Computed values

* Zr4Nb2Al3C3 (space group C2/c): r²SCAN volume 16.3 Å³ per atom
* BaAg2Sn2 (space group I4/mmm): r²SCAN volume 27.0 Å³ per atom [experiment: volume 26.26 Å³/atom (diffraction)]
* Li3VCl6 (space group C2): r2SCAN+U volume 20.1 Å³ per atom
* Fr2NiCl5 (space group P4/mmm): r2SCAN+U+rVV10 volume 32.7 Å³ per atom
* Sr2Au3Zn4Ga (space group P-4m2): r²SCAN volume 21.0 Å³ per atom
* K2CoSi3O8 (space group P1): r2SCAN+U volume 14.5 Å³ per atom
* Sr4Ga2Si5 (space group P2/m): r²SCAN volume 24.9 Å³ per atom
* AcScMgGe2 (space group I-4m2): r²SCAN volume 24.1 Å³ per atom
* RaUO3 (space group Imma): r2SCAN+U volume 17.9 Å³ per atom
* Ni7InP2 (space group I4/mmm): r²SCAN volume 12.0 Å³ per atom
* KAg2PSe4 (space group I-42m): r2SCAN+rVV10 volume 25.3 Å³ per atom
* (C6H10N2)Br2 (space group P-1): r2SCAN+rVV10 volume 10.4 Å³ per atom [experiment: volume 10.66 Å³/atom (100 K, diffraction)]